Computed values

compound, symmetry, system, method, remark, calculated band gap [eV], experimental value
1T-HfS2, -, "2D slab, number of layers: 4", DFT (PBEsol), -, 0.96, bulk HfS2 (P-3m1): band gap = 1.96 eV
RbCl, Pm-3m, -, DFT (PBE), -, 5.14, RbCl (Fm-3m): band gap = 8.3 eV
Bi3Sb5S6Se6, -, 2D slab, HSE06 hybrid DFT, -, 1.28, -
PdTe2(111) surface, Pa-3, 11.4 Å thick film, HSE06 hybrid DFT, -, 0.00, "bulk PdTe2 (C6, P-3m1): band gap = 0 eV (a metal, no gap)"
ordered Mg0.5Zn0.5O(11-20) surface, P3m1, 4.9 Å thick film, HSE06@PBE, -, 3.87, "Mg0.5Zn0.5O (alloy): band gap = 4.5 eV (film, metastable solid solution)"
BiSbS3, Cm, -, GW (G0W0@PBE), -, 1.36, -
NaCuCl2, P3m1, -, HSE06 hybrid DFT, -, 2.81, -
SnGeSi4, Imm2, -, DFT (PBE), -, 0.34, -
In2Te5, Cmc2_1, "2D slab, 1-layer slab", HSE06@PBE, -, 1.65, -
geikielite (MgTiO3), R-3, -, r2SCAN meta-GGA, -, 4.09, band gap = 3.7 eV (geikielite)
Cs2PO3F, Pnma, -, r2SCAN meta-GGA, -, 5.29, -
C40 CrSi2, P6_222, -, r2SCAN meta-GGA, -, 0.56, "band gap = 0.35 eV (C40 hexagonal, indirect)"
KAg2AsO4(100) surface, I-42m, 11.8 Å thick film, r2SCAN+D4, -, 0.98, -
2H-InAs(10-10) surface, -, 14.9 Å thick film, DFT (PBEsol), -, 0.41, "InAs (wurtzite, P63mc): band gap = 0.48 eV (nanostructure, 10 K, polarized photocurrent spectroscopy)"
MgHgSe2, R3m, -, HSE06@PBE, -, 0.99, -
SnPtS4, C2/m, "2D slab, number of layers: 2", HSE06@PBE, -, 2.13, -
t-ZrO2, -, -, DFT (PBE), -, 4.04, band gap = 5.8 eV (tetragonal)
WMoTe2S2, P3m1, -, rVV10, -, 0.49, -
LiPt, P-6m2, -, RPBE, -, 0.00, -
ZrTiSi2O8, P1, -, DFT (PBEsol), -, 4.19, -
ordered Sc0.75In0.25N, P2/c, -, TPSS, -, 1.11, -
Bi2Te3, R-3m, -, HSE06 hybrid DFT, -, 0.62, band gap = 0.15 eV (0 K)
GeBiSbSe4, R3m, "2D slab, 1-layer slab", DFT-LDA, doubtful: the gap is so narrow that the bands may be crossed or inverted, 0.11, -
CdMg3SeTe2S, Pmm2, -, HSE06@PBE, -, 2.27, -
ordered KI0.75Cl0.25, Pm-3m, -, PBE0, -, 5.88, -
GeSiO4, Pc, "(010) surface, 7.1 Å film", WC, -, 3.07, -
AgIn, -, "slab model of the (100) surface, t_film ≈ 12 Å, surface ∥ parent {101}_tet, Au replacing the outermost In", DFT (PBE), -, 0.00, -
CoPt, -, "slab model of the (11-20) surface, roughly 8 Å in thickness, corresponding to a {110} face of the cubic parent", DFT-LDA, -, 0.00, -
GaVC2(11-20) surface, P6_3mc, 8.2 Å thick film, HSE06 hybrid DFT, -, 1.09, -
MgPb, -, "slab model of the (100) surface, ~11 Å thick, indexed on the ordered crystal's axes", WC, -, 0.00, -
InB2N3, R-3c, "2D slab, number of layers: 3", HSE06@PBE, -, 3.22, -
body-centered cubic Au(111) surface, -, 17.8 Å thick film, PBE+SOC, -, 0.00, "bulk Au (phase not stated): band gap = 0 eV (a metal, no gap)"